Crystal; Symmetry; System; Method; Remark; Calculated direct gap Eg,dir [eV]; experiment
Sb2STe2; Cm; under 4.5 GPa; r2SCAN+D3(BJ); doubtful: the gap is so narrow that the bands may be crossed or inverted; 0.123; -
InS (indium monosulfide); C2/m; -; GW (G₀W₀@PBE); -; 2.041; InS (Pnnm): smallest direct gap = 2.44 eV (single crystal, 300 K, optical measurements)
Sc2Ge2Te5; P-3m1; -; HSE06; -; 1.066; -
Ga2BaAs2; P21/c; -; PBE0@PBE; -; 2.535; -
SnGeSi2O8; Cmmm; -; HSE06@PBE; -; 4.464; -
Si2GeO6; C2; -; GW (G₀W₀@PBE); -; 7.994; -
AlScN2; P3m1; under uniaxial strain of -0.75% in the [0001] direction; HSE06; -; 4.576; -
GeSiO3; R-3; -; GW (G₀W₀@PBE); -; 5.366; -
β-silicon tetrabromide; -; biaxial ε∥ = +1.5%, (100) plane; rev-vdW-DF2; -; 3.838; -
AlGa4P5; R3m; -; PBE; -; 1.651; -
In5AlN6; P31m; -; r2SCAN; -; 0.507; -
Hg4SSeTe2; P3m1; in the unit cell of Cd4SSeTe2; B3LYP; doubtful: the k-mesh, or the interpolation on it, may be too coarse; 0.410; -